monoclinic TaNi₃ / BEEF-vdW / atomic volume: 13 Å^3/atom [measured: TaNi3 (Pmmn): volume 12.34 Å³/atom (diffraction)]
gray tin (tin) / DFT-PBE / atomic volume: 37 Å^3/atom [measured: volume 34.19 Å³/atom (diffraction)]
Sr₂SnS₃F₂ (Pnma, no. 62) / DFT-PBE / atomic volume: 22 Å^3/atom [measured: volume 20.79 Å³/atom (diffraction)]
cubic Laves phase lanthanum dialuminide (Fd3̄m, no. 227) / SCAN / atomic volume: 22 Å^3/atom
zircon-type neodymium vanadate / PBE0 / atomic volume: 14 Å^3/atom [measured: volume 14.39 Å³/atom (diffraction)]
K₂Sn₂S₅ (C2/c, no. 15) / LAK / atomic volume: 27 Å^3/atom
Li₂EuGeS₄ (I4̄2m, no. 121) / PBE+D3 / atomic volume: 20 Å^3/atom
Li2In2SiS6 (Cc) / MS2 / atomic volume: 22 Å^3/atom [measured: volume 21.87 Å³/atom (296 K, diffraction)]
Sr3Cr2O8 (R-3m) / revPBE / atomic volume: 15 Å^3/atom [measured: volume 13.89 Å³/atom (diffraction)]
γ-silver tungstate (Fd3̄m, no. 227) / vdW-DF2 / atomic volume: 16 Å^3/atom
rhombohedral samarium / vdW-DF3-opt2 / atomic volume: 32 Å^3/atom [measured: volume 33.12 Å³/atom (diffraction)]
GdMnO3 (Pnma) / rVV10 / atomic volume: 12 Å^3/atom [measured: volume 11.59 Å³/atom (diffraction)]
IrSn2 (Fm-3m) / BEEF-vdW / atomic volume: 23 Å^3/atom [measured: volume 21.22 Å³/atom (diffraction)]
hexagonal lanthanum bromide / PBE+D3 / atomic volume: 31 Å^3/atom [measured: volume 30.98 Å³/atom (diffraction)]
hexagonal close-packed lutetium / r2SCAN+rVV10 / atomic volume: 29 Å^3/atom [measured: volume 29.69 Å³/atom (diffraction)]
terbium iron garnet (Tb₃Fe₅O₁₂) / revPBE+D3 / atomic volume: 12 Å^3/atom [measured: volume 12.02 Å³/atom (diffraction)]
β-cadmium diphosphide / BLYP / atomic volume: 25 Å^3/atom [measured: volume 23.04 Å³/atom (diffraction)]
tetragonal sodium thiophosphate (P4̄2₁c, no. 114) / hybrid DFT (HSE06) / atomic volume: 22 Å^3/atom [measured: volume 21.44 Å³/atom (300 K, diffraction)]
SrHI₃O₉ (P2₁/c, no. 14) / LAK / atomic volume: 15 Å^3/atom
spinel tin nitride (Fd3̄m, no. 227) / vdW-DF-cx / atomic volume: 13 Å^3/atom
CsTmZnTe₃ (Cmcm, no. 63) / optB88-vdW / atomic volume: 35 Å^3/atom [measured: volume 34.86 Å³/atom (153 K, diffraction)]
zircon-type yttrium phosphate / DFT (LDA) / atomic volume: 12 Å^3/atom [measured: volume 11.94 Å³/atom (diffraction)]
FeB-type TiSi (Pnma) / r2SCAN+D3 / atomic volume: 14 Å^3/atom
Os2Si3 (Pbcn) / hybrid DFT (HSE06) / atomic volume: 14 Å^3/atom [measured: volume 13.74 Å³/atom (diffraction)]